Calculated properties

When MgCuSn [F-43m] is calculated with DFT-PBEsol, the V/N is 19.4 Å^3/atom. Measurements on it find a volume of 20.09 Å³/atom (diffraction). We ran DFT (r2SCAN) on Pd3Te2 [Cmcm, no. 63] and found that its intermediate-to-maximum principal plasma frequency ratio is 0.95, its solar absorptivity of a planar surface is 35 %, its T_vis (daylight, 10 nm thick film) is 38 %, its −Re(ε)/Im(ε) at a wavelength of 800 nm is 0.71, its reflectance (800 nm) is 72 % and its absolute reflectance anisotropy between polarizations at 800 nm is 0 points. We ran DFT (r2SCAN) on MgAu3 [P63/mmc, no. 194] and found that its formation enthalpy is -0.40 eV atom⁻¹. We ran DFT (r2SCAN) on CaYZn4 [Imm2, no. 44] and found that its net spin moment is 0.00 Bohr magnetons per atom. When In2HfS3 [P21/m] is calculated with HSE06 with spin-orbit coupling, the E_inv (HSE06, negative for inverted bands) is 0.91 eV, the Eg (HSE06+SOC) is 0.23 eV and the HSE06 topological band gap is 0.00 eV. We ran DFT (r2SCAN) on ordered ZnSe0.5S0.5 [R3m, no. 160] and found that its calculated energy gap is 2.03 eV. We ran Boltzmann equation in r²SCAN+U on CaLaMnNbO6 [Pc, no. 7] (remark: without scattering by spins) and found that its ratio of maximum to minimum directional lattice thermal conductivity at 300 K from the Boltzmann transport equation with r2SCAN+U is 1.19, its lattice thermal conductivity along the least conductive direction at 300 K (r2SCAN+U) is 2.10 W m-1 K-1 and its average lattice thermal conductivity at 300 K from the Boltzmann transport equation with r2SCAN+U is 2.32 W m-1 K-1. We ran G0W0 from r²SCAN (with r²SCAN's spin-orbit coupling added) on SnIrSe [P21/c, no. 14] and found that its calculated lowest direct G₀W₀ quasiparticle gap including SOC is 1.10 eV and its calculated difference between the direct and fundamental band gaps (G0W0+SOC) is 0.26 eV.